As measured, SrS (Fm-3m) has a band gap of 4.1 eV (298 K). At the PBE+SOC level, rock-salt strontium sulphide shows a calculated band-gap energy of 2.48 eV. According to WC, Cu2MnSn (Cmcm, No. 63) has a calculated band-gap energy of 0.00 eV. At the DFT-PBEsol level, Sm2O2Te (I4/mmm, No. 139) shows a calculated band-gap energy of 0.00 eV. At the HSE06@PBE level, WGe2SiO8 (C2, No. 5) shows a calculated band-gap energy of 2.74 eV. At the DFT (r2SCAN) level, TaNbAl6 (C2/m, No. 12) (+1.6% uniaxial deformation along [001]) shows a calculated band-gap energy of 0.00 eV. At the AM05 level, tetragonal cesium superoxide (under biaxial strain of +2% in the (001) plane, other dimensions fixed) shows a calculated band-gap energy of 0.00 eV. When WSSe (R3m) is measured, the optical gap is 1.84 eV (film, 1 layer, photoluminescence band centre). According to rSCAN, WSSe (R3m) has a calculated band-gap energy of 0.93 eV. As measured, Mg0.5Zn0.5O (alloy) has a band gap of 4.5 eV (film). At the PW91 level, MgZnO2 (P3m1, No. 156) (under biaxial strain of +1% in the (0001) plane, other dimensions fixed) shows a calculated band-gap energy of 1.67 eV. According to HSE06+D3(BJ), potassium bismuthide (K3Bi) (Fm-3m, No. 225) (at a pressure of 2 GPa) has a calculated band-gap energy of 1.23 eV. In the lab, TiO2 (phase not stated) shows a band gap of 3.0 eV (bulk). At the hybrid DFT (HSE06) level, fluorite titania (Fm-3m, No. 225) shows a calculated band-gap energy of 2.50 eV. At the DFT-PBEsol level, Ti4Si3Ge (P2/m) (+1% biaxial strain in the (001) plane) shows a calculated band-gap energy of 0.00 eV. At the hybrid DFT (HSE06) level, Al5PAs3Sb (Cm, No. 8) shows a calculated band-gap energy of 1.68 eV.